Computed values

When the Pt_Pd defect (site 4 of 4) in Nb₂Pd₉In [P4/mmm] (1 in 18) is calculated with DFT-PBEsol, the substitutional energy is -0.22 eV. When indium(III) telluride [C2/m] is calculated with MACE-MPA-0+D3(BJ) (machine-learned potential), the V/N is 34.2 Å³/atom. In experiments on In2Te3 (F-43m), the volume is 35.18 Å³/atom (diffraction). When BaPd2Al5 [Immm] is calculated with DFT-r2SCAN, the a is 4.208 angstrom, the b is 7.347 angstrom and the c lattice constant is 10.27 angstrom. We ran DFT-HSE06 on a (010) slab of RbCo₃O₆ [C2/m] (16.8 Å film) and found that its electronic density of states near the Fermi level (within about 0.2 eV) is 0.100 states/eV per atom, its spin polarisation near the Fermi level is -100 % and its largest on-site spin moment is 2.225 μ_B. We ran DFT-HSE06 on Ir₃RhAl₄ [I4/mmm] and found that its calculated energy gap is 0.00 eV. When the Cd_Au defect in purple plague (AuAl₂) [Fm3̄m] (1 in 8) is calculated with SOGGA11, the substitutional energy is 2.40 eV. We ran DFT-PBEsol on P substituting for Ge in Zr3GeO8 [I-42m] (1 in 4) (remark: doubtful) and found that its substitutional energy is 0.53 eV. When the (100) surface of SrVCoP2 [I-4m2] (7.6 Å film) is calculated with DFT-r2SCAN, the total magnetic moment per atom is 0.38 μB per atom. When the neutral V_Bi defect in Ca₅Bi₃ [P6₃/mcm] (32-atom cell) is calculated with DFT-HSE06, the electronic density of states near the Fermi level (within about 0.4 eV) is 0.253 states/eV per atom. We ran DFT-PBEsol on InSnBi [I4mm] and found that its lowest Γ-point phonon frequency excluding acoustic modes (imaginary reported as negative) is 42.03 cm⁻¹. We ran DFT-PBEsol on Ga3Al2P3Sb2 [R3m] and found that its electronic density of states near the Fermi level (within about 0.2 eV) is 0.032 states/eV per atom. When the Al_Si defect (5-fold site) in La₂AuCu₄Si₃ [C222] (1 in 9) is calculated with DFT-PBEsol, the substitutional energy is 0.72 eV. When the neutral V_Al defect (site 2 of 2) in In₃GaAl₂P₆ [Pm] (24-atom cell) is calculated with DFT (LDA), the total magnetic moment per cell is 1.08 μ_B and the largest on-site spin moment is 0.437 μ_B. When Sc₄Ir₂CuAgAl₈ [Cm] is calculated with SevenNet-l3i5 (machine-learned potential), the V/N is 17.2 Å³/atom. We ran r2SCAN+D3(BJ)-ATM+SOC on a (001) slab of Ca₄IrCu [C2/c] (10.6 Å film) and found that its electronic density of states near the Fermi level (within about 0.2 eV) is 0.632 states/eV per atom. When a (100) slab of In₂PAs [Pmn2₁] (6.3 Å film) is calculated with MACE-MPA-0+D3(BJ) (machine-learned potential), the surface energy γ is 0.72 J/m2. When a (101̄0) slab of NbTi₂C₃ [P3̄m1] (8.0 Å film) is calculated with r2SCAN+SOC, the surface energy γ is 3.82 J/m2. We ran DFT (LDA) on the (100) surface of Ta2Nb4CN5 [C2/m] (16.9 Å film) and found that its WF is 3.66 eV. We ran DFT-HSE06 on the Pd_Ru defect (site 7 of 9) in Ru₉Ir₇ [P3m1] (3.7% Pd) and found that its electronic density of states near the Fermi level (within about 0.4 eV) is 0.725 states/eV per atom. When the neutral Nᵢ defect in Rh₂NiAl [P4/mmm] (32-atom cell, from the pure elements) is calculated with AM05 (remark: doubtful: it includes the strain energy of another functional's geometry), the E_form is 0.68 eV. When Cd5S3Te2 [Imm2] is calculated with HISS, the calculated energy gap is 1.43 eV. Experimentally, CdS0.6Te0.4 (alloy) has an optical gap of 1.54 eV (film, direct allowed transition, Tauc plot). When a (100) slab of YAu₂Ga₂ [I4/mmm] (7.9 Å film) is calculated with rMS-RPBEl, the electronic density of states near the Fermi level (within about 0.2 eV) is 0.583 states/eV per atom. When the Ag_Mn defect in B2 MnPd (25% Ag) is calculated with DFT-HSE06 (remark: not the ground state), the electronic density of states near the Fermi level (within about 0.4 eV) is 0.270 states/eV per atom, the spin polarisation near the Fermi level is -11.96 %, the total magnetic moment per cell is 14.48 μ_B and the largest on-site spin moment is 4.524 μ_B. We ran DFT-r2SCAN on a (010) slab of Cd₂HgO₃ [Imm2] (5.4 Å film) and found that its surface energy γ is 0.90 J/m2.